Simulation summary

GW (G0W0 from PBE) predicts that K2PdBr4 in P4/mmm has a calculated VBM–CBM gap of 3.3 eV. When it is measured, the optical gap is 1.82 eV (single crystal, 8 K, optical absorption).
LDA gives anatase TiO2 a calculated VBM–CBM gap of 2.0 eV. Measurements on TiO2 (I41/amd) find a band gap of 3.2 eV (anatase).
PBE gives AuCuI2 in P3m1 a calculated VBM–CBM gap of 0.3 eV.
LDA+SOC gives a nanosheet of TaSeSI2 a calculated VBM–CBM gap of 1.3 eV.
PBE0@PBE predicts that HfZrO4 (010) in Pmmn (5.4 Å film) has a calculated VBM–CBM gap of 5.0 eV.
GLLB-SC predicts that Mg4PBr5 in P-62m has a calculated VBM–CBM gap of 4.6 eV.
PBE gives ZrPdSn in F-43m a calculated VBM–CBM gap of 0.5 eV.
PBEsol predicts that the (10-11) surface of Au4Al in R-3m (5.1 Å film) has a calculated VBM–CBM gap of 0.0 eV. As measured, bulk Au4Al (P213) has a band gap of 0 eV (a metal, no gap).
MS2 predicts that SiC in Ama2 has a calculated VBM–CBM gap of 0.0 eV. As measured, SiC (α, P63mc) has a band gap of 2.9 eV (indirect, approximate).
PBE gives the (11-20) surface of InBAsBi in R3m (4.1 Å film) a calculated VBM–CBM gap of 0.8 eV.
revPBE predicts that KLiTaNbO6 in R3 has a calculated VBM–CBM gap of 2.6 eV.
r2SCAN0 predicts that In2ScAlN4 in P2/m has a calculated VBM–CBM gap of 2.9 eV.